{"formula": "K2O6SbTa", "sg": "C2/m", "xc": "r2SCAN", "V/N [A^3/atom]": 15.8}
{"formula": "KSnY", "sg": "Pnma", "case": "no spin", "xc": "PBE", "V/N [A^3/atom]": 35.9}
{"formula": "BrCaCl", "sg": "Cmmm", "xc": "PBE", "V/N [A^3/atom]": 31.7}
{"formula": "Cl12Cs2Mn3", "sg": "P-4m2", "xc": "PBE", "V/N [A^3/atom]": 32.1}
{"formula": "BiGdSe3", "sg": "Pnma", "xc": "r2SCAN+rVV10", "V/N [A^3/atom]": 27.9}
{"formula": "CsF7Lu2", "sg": "Cmmm", "xc": "PBE", "V/N [A^3/atom]": 17.6}
{"formula": "LaN3Y2", "sg": "I4/mmm", "xc": "r2SCAN", "V/N [A^3/atom]": 16.1}
{"formula": "MgNiF6", "sg": "R-3", "xc": "r2SCAN", "V/N [A^3/atom]": 11.0}
{"formula": "ErGePd", "sg": "P-62m", "xc": "PBE", "V/N [A^3/atom]": 19.3}
{"formula": "InKSe2", "sg": "R-3m", "measured": "InKSe2 (C2/c): volume 31.17 Å³/atom (diffraction)", "xc": "r2SCANh", "V/N [A^3/atom]": 27.2}
{"formula": "Li2O2Pb", "sg": "C2/m", "xc": "r2SCAN", "V/N [A^3/atom]": 14.2}
{"formula": "Mg5Tl", "sg": "R32", "xc": "r2SCAN", "V/N [A^3/atom]": 22.7}
{"formula": "AuGdPt", "sg": "Pnma", "xc": "r2SCAN", "V/N [A^3/atom]": 21.0}
{"formula": "AsFe3", "sg": "I4/mmm", "xc": "r2SCAN", "V/N [A^3/atom]": 12.6}
{"formula": "F15Fe5K3", "sg": "Pbam", "measured": "F15Fe5K3 (Pba2): volume 13.96 Å³/atom (diffraction)", "xc": "r2SCAN+U+rVV10", "V/N [A^3/atom]": 13.8}
{"formula": "Fe4Li5O9", "sg": "I-4m2", "xc": "r2SCAN+U", "V/N [A^3/atom]": 11.1}